First-principles data

Q: What does r²SCAN give for lithium niobium nitride (LiNbN$_2$) in Pnma?
A: The volumetric mass density is 4.50 g/cm3, the decomposition energy (negative if stable) is -47 meV/atom and the E$_{coh}$ per atom is 5.54 eV per atom.

Task: estimate the r²SCAN result for CsSbF$_6$ (cesium hexafluoroantimonate) in Fm-3m.
Answer: volumetric mass density 2.61 g/cm3, decomposition energy (negative if stable) 37 meV/atom and E$_{coh}$ per atom 3.83 eV per atom

In experiments on ZrB2 (P6/mmm), the volume is 10.18 Å³/atom (diffraction).
Q: What does PBE give for ZrB$_2$ (zirconium diboride) in Cmmm (no spin)?
A: The average volume per atom is 10.3 Å3/atom.

Experiment gives CsAuI3 (I4/mmm) a band gap of 1.06 eV (powder, optical absorption edge).
Q: What does HSEsol give for cesium gold iodide (CsAuI$_3$) in C2/m?
A: The computed lowest direct bandgap is 1.58 eV and the volumetric mass density is 5.51 g/cm3.

Q: What does r²SCAN give for titanium platinum oxide (Ti$_3$PtO) in I4/mcm?
A: The largest local moment is 0.28 μB, the magnetization is 0.18 T, the magnitude of the spin polarisation of the Fermi-level density of states is 37 % and the energetic preference for ferromagnetism over the lowest-lying alternative ordering is 6 meV per magnetic atom.

Q: What does r2SCAN+rVV10 give for ThClF$_3$ in C2/m?
A: The shear elastic modulus is 28 GPa and the Young's modulus is 74 GPa.

Task: estimate the r²SCAN result for V2CH2 in P-3m1.
Answer: average volume per atom 7.3 Å3/atom

Task: estimate the HSE06 result for O3-lithium iron(III) oxide.
Answer: HSE06 band gap 2.79 eV

Q: What does r²SCAN give for MoNiAs in P-62m?
A: The shear elastic modulus is 82 GPa and the Young's modulus is 219 GPa.

Task: estimate the r²SCAN result for La$_4$Fe$_2$As$_3$O$_4$ in I4/mmm.
Answer: volumetric mass density 6.25 g/cm3, decomposition energy (negative if stable) 27 meV/atom, E$_{coh}$ per atom 5.82 eV per atom and electronic density of states at the Fermi level N(E$_F$) 0.19 per eV per atom

Q: What does r2SCAN+U give for NiMnAc2O6 in R-3?
A: The average volume per atom is 12.2 Å3/atom.

Task: estimate the r²SCAN result for W2TeSeS2 in Pmn21.
Answer: E$_f$ -0.59 eV per atom